Within DFT-PBEsol, ZrSeS (space group P213) is found to have a cell volume per atom of 21.5 Å³ per atom.

Within PET-MAD-S 1.6 (machine-learned potential), delta-MoN (space group P6<sub>3</sub>mc) (uniaxial ε_[0001] = +2.25%, ε<sub>⊥</sub> = 0) is found to have a strain energy of 8.276 meV per atom and a stress along the uniaxial loading direction (positive for tension) of 11.82 GPa.

SnSiO<sub>4</sub> (space group I-4) was studied in DFT-PBE (remark: doubtful), where its hole conductivity effective mass (directional harmonic mean) equals 5.001 mₑ.

Within DFT-PBE, CeLaBr<sub>6</sub> (space group P-6) (uniaxial [0001] strain of +3%) is found to have a total magnetic moment per atom of 0.12 μ_B/atom.

Within DFT (LDA), Ga<sub>2</sub>AlIn<sub>3</sub>Sb<sub>6</sub> (space group P31m) is found to have a cell volume per atom of 30.6 Å³ per atom.

Within PW91, Fe<sub>2</sub>BiSbO<sub>6</sub> (space group Cm) (ε<sub>biax</sub> = +1% in the (100) plane) is found to have a largest local magnetic moment (spin contribution) of 3.851 μ_B.

VTiO<sub>4</sub> (space group Pc) was studied in DFT-PBEsol, where its shortest center-to-vertex distance in the Ti coordination polyhedron equals 1.857 angstrom and its first-shell Ti bond distance (max.) equals 2.108 angstrom.

PbGe<sub>5</sub> (space group P2<sub>1</sub>) (biaxially strained by +2% in the (001) plane, cell otherwise fixed) was studied in DFT-PBEsol (remark: doubtful), where its strain energy equals 7.026 meV per atom.

hcp Cu (space group P63/mmc) (-2.4% biaxial strain in the (11-20) plane) was studied in DFT-PBEsol, where its strain along the (11-20) plane normal equals 2.800 %.

Within r²SCAN+D4, NaInBr4 (space group P3m1) (-1.5% uniaxial strain along [11-20]) is found to have a lowest Γ-point phonon frequency excluding acoustic modes (imaginary reported as negative) of 35.57 cm-1.

ordered MgS0.25Se0.25Te0.5 (space group Imm2) was studied in DFT (LDA), where its effective mass of electrons equals 0.24 mₑ.

A sheet of SbVSe4 was studied in DFT-PBE (remark: not the ground state; doubtful), where its largest local magnetic moment (spin contribution) equals 1.140 μ_B.

AgNaH<sub>2</sub>O<sub>2</sub> (space group Pm) was studied in DFT (r2SCAN) (remark: doubtful: so small a gap may close between the k-points), where its calculated band gap equals 0.03 eV.

In experiments on InP (F-43m), the volume is 25.41 Å³/atom (diffraction). Within SevenNet-l3i5 (machine-learned potential), InP (space group P-6m2) is found to have a cell volume per atom of 22.2 Å³ per atom.

Within DFT-PBE, NiPdPtCo (space group P4mm) is found to have a density of states within about 0.2 eV of the Fermi energy of 1.177 states/eV per atom, a ⟨v<sub>F</sub>⟩ of 3.195 10⁵ m/s, a near-E<sub>F</sub> spin polarization of -64.73 %, a largest local magnetic moment (spin contribution) of 1.949 μ_B, a direction-averaged ω<sub>p</sub> of 6.133 eV and an ab-plane unscreened plasma frequency of 6.485 eV.

RhCoBO<sub>4</sub> (space group Pnma) was studied in PBE+U, where its largest local magnetic moment (spin contribution) equals 2.710 μ_B.

Ga<sub>4</sub>Te<sub>2</sub>SeS (space group P3m1) was studied in PET-OMat-S+D3(BJ) (machine-learned potential), where its Hill shear modulus equals 17.26 GPa, its Young's modulus (Voigt–Reuss–Hill average) equals 43.07 GPa, its elastic modulus C<sub>11</sub> equals 80.14 GPa, its elastic modulus C<sub>12</sub> equals 21.63 GPa, its elastic modulus C<sub>13</sub> equals 9.43 GPa and its elastic modulus C<sub>33</sub> equals 37.22 GPa.

Within PET-OMat-S (machine-learned potential), VZrN<sub>2</sub> (space group P4/mmm) (at a pressure of 2.5 GPa) is found to have a cell volume per atom of 10.6 Å³ per atom.

ZnMgGe<sub>2</sub>O<sub>6</sub> (space group R3) was studied in mBJ, where its calculated E<sub>g</sub> (direct) equals 3.238 eV.

TiHfPb<sub>2</sub>O<sub>6</sub> (space group P4/mmm) was studied in DFT-PBEsol, where its calculated band gap equals 1.63 eV.

NbTa<sub>3</sub>HfC<sub>5</sub> (space group I4mm) (ε<sub>biax</sub> = +0.75% in the (100) plane) was studied in DFT-PBEsol, where its c-axis lattice parameter equals 22.52 angstrom, its volumetric mass density equals 12.84 g/cm³, its nearest-neighbor distance averaged over all atoms equals 2.231 angstrom, its shortest center-to-vertex distance in the Ta coordination polyhedron equals 2.216 angstrom, its first-shell Ta bond distance (max.) equals 2.248 angstrom and its strain along the (100) plane normal equals -0.442 %.

Within hybrid DFT (HSE06), CaSrO<sub>2</sub> (space group P-6m2) is found to have a calculated E<sub>g</sub> (direct) of 4.990 eV.

BiBO<sub>3</sub> (space group Pnma) (at a pressure of 3 GPa) was studied in DFT (r2SCAN), where its calculated E<sub>g</sub> (direct) equals 3.533 eV.

Within HSE06@PBE, K2BrI (space group P4/mmm) (+2.25% shear strain between [100] and [001]) is found to have a calculated band gap of 3.99 eV.

Bi<sub>4</sub>Pd<sub>3</sub>Co (space group Cmc2<sub>1</sub>) was studied in DFT-PBE, where its cell volume per atom equals 21.3 Å³ per atom.

Within PBEsol+D3(BJ), Sb<sub>4</sub>Se<sub>2</sub>STe<sub>3</sub> (space group Cm) (ε<sub>biax</sub> = +1.5% in the (010) plane) (remark: doubtful: the average over energy may be far from the value at the Fermi level itself, and can even change the other way) is found to have a density of states within about 0.2 eV of the Fermi energy of 0.164 states/eV per atom.

ScHfLaKO<sub>6</sub> (space group F-43m) was studied in DFT-PBEsol, where its density of states within about 0.2 eV of the Fermi energy equals 0.619 states/eV per atom.

Within WC, MoZrGeSi<sub>3</sub> (space group Amm2) (constrained to the WMoGeSi<sub>3</sub> lattice) is found to have a density of states within about 0.2 eV of the Fermi energy of 0.381 states/eV per atom.

K2Au4CdS4 (space group Ibam) was studied in HSE06@PBE, where its calculated E<sub>g</sub> (direct) equals 3.023 eV.

Within HSE06@PBE, Hg<sub>2</sub>SeTe (space group P2) is found to have a calculated E<sub>g</sub> (direct) of 0.956 eV.

Within PBEsol+D3(BJ), HgMgCl<sub>4</sub> (space group P-4m2) (at a pressure of 2 GPa) is found to have a calculated E<sub>g</sub> (direct) of 2.381 eV.

Within DFT (LDA), Ti<sub>2</sub>ZrSr<sub>3</sub>O<sub>9</sub> (space group P-3m1) (uniaxial [0001] strain of +3%) is found to have a mean transverse normal strain of -0.814 %.